According to rSCAN, 2H-Si0.5Ge0.5 (at p = 1 GPa) has a V/N of 21.2 Å^3/atom. According to optB88-vdW, Zr6NiGa2 (P-62m, hexagonal) (at p = 4 GPa) has a V/N of 19.2 Å^3/atom. According to MACE-MPA-0 (machine-learned potential), CoPtNi2GeSi (P4mm, tetragonal) has a V/N of 12.6 Å^3/atom. According to PET-OMat-S (machine-learned potential), Y2S3 (C2/m, monoclinic) has a V/N of 26.0 Å^3/atom. As measured, Y2S3 (P21/m) has a volume of 23.57 Å³/atom (293 K, diffraction). At the LDA level, TiPdNiGa (F-43m, cubic) shows a V/N of 13.2 Å^3/atom. According to PBEsol, ordered Mg0.5Cd0.5In2O4 (F-43m, cubic) has a V/N of 13.4 Å^3/atom. According to r2SCAN+SOC, Au5Cu (P4/mmm, tetragonal) has a V/N of 16.4 Å^3/atom. According to HSE06, GdVO4 (P4/nbm, tetragonal) has a V/N of 12.1 Å^3/atom. In experiments on GdVO4 (I41/amd), the volume is 13.63 Å³/atom (diffraction). According to SevenNet-0 (machine-learned potential), LaNiAgGa (R3m, rhombohedral) has a V/N of 20.6 Å^3/atom. According to vdW-DF2, Sr2MnSeO6 (I4/m, tetragonal) (remark: not the ground state) has a V/N of 12.9 Å^3/atom. According to PBEsol, BaSr2CaTe4 (P2/m) (+1% biaxial strain in the (100) plane) has a V/N of 36.7 Å^3/atom. According to PBEsol, half-Heusler LuNiSb (F-43m) has a V/N of 19.6 Å^3/atom. In experiments on it, the volume is 20.04 Å³/atom (diffraction). According to PBEsol, SnSi5C6 (P1, triclinic) has a V/N of 11.6 Å^3/atom. At the PBEsol+SOC level, Ti3Zn (Pm-3n, cubic) shows a V/N of 15.5 Å^3/atom. According to HSE06, CuAgCdSiSe2Te2 (P1, triclinic) has a V/N of 26.9 Å^3/atom. According to r²SCAN, ordered CdSnS1.5Se0.5 (Cm, monoclinic) has a V/N of 23.2 Å^3/atom. At the PET-OMAD-S (machine-learned potential) level, ordered AlP0.2Sb0.8 (I-4, tetragonal) (under biaxial strain of -2.4% in the (001) plane) shows a V/N of 26.4 Å^3/atom. At the SOGGA level, RbLiPtF6 (P312) shows a V/N of 16.4 Å^3/atom. At the BEEF-vdW level, BeCd3Te3Se (R3m, rhombohedral) shows a V/N of 31.5 Å^3/atom. At the LDA level, MgPtAl5 (P4/mmm, tetragonal) shows a V/N of 17.0 Å^3/atom. According to r²SCAN, CaTeO4 (P2/c, monoclinic) has a V/N of 13.2 Å^3/atom. In experiments on CaTeO4 (Pna21), the volume is 16.87 Å³/atom (293 K, diffraction). According to HSE06, HfTaGaC (P-3m1, trigonal) (under biaxial strain of -0.5% in the (11-20) plane) has a V/N of 15.0 Å^3/atom. According to MACE-MPA-0 (machine-learned potential), ordered CaAl0.75Ga0.25AsO (P1, triclinic) has a V/N of 19.9 Å^3/atom. According to PBEsol, Al2S3 (I41md, tetragonal) (remark: doubtful: two programs disagree under PBEsol) has a V/N of 23.6 Å^3/atom. At the SevenNet-0+D3(BJ) (machine-learned potential) level, Li4BaP2 (R-3m, rhombohedral) shows a V/N of 18.4 Å^3/atom. According to vdW-DF-cx, CaTiF6 (Fm-3m, cubic) has a V/N of 17.6 Å^3/atom. When CaTiF6 (R-3m) is measured, the volume is 16.99 Å³/atom (diffraction). At the SCAN+rVV10 level, Hf2TaIn (P4/mmm, tetragonal) shows a V/N of 20.2 Å^3/atom. At the r2SCAN+D3(BJ)-ATM level, Ti4AgAl3 (I4/mmm, tetragonal) shows a V/N of 16.0 Å^3/atom. According to GFN1-xTB (tight binding), GaAl2As3 (I-4m2, tetragonal) (under uniaxial strain of +2% in the [001] direction) has a V/N of 22.6 Å^3/atom. According to HSE06+D3(BJ), ZrPtS3Te (P3m1) has a V/N of 21.3 Å^3/atom. According to HSE06, ordered Cd0.4Hg0.2Zn0.4Se (R3m, rhombohedral) has a V/N of 26.7 Å^3/atom. According to rVV10, rhombohedral Sb2Te3 (R-3m) (-1.6% uniaxial strain along [1-100]) has a V/N of 34.0 Å^3/atom. Measurements on unstrained Sb2Te3 (R-3m) find a volume of 31.24 Å³/atom (diffraction).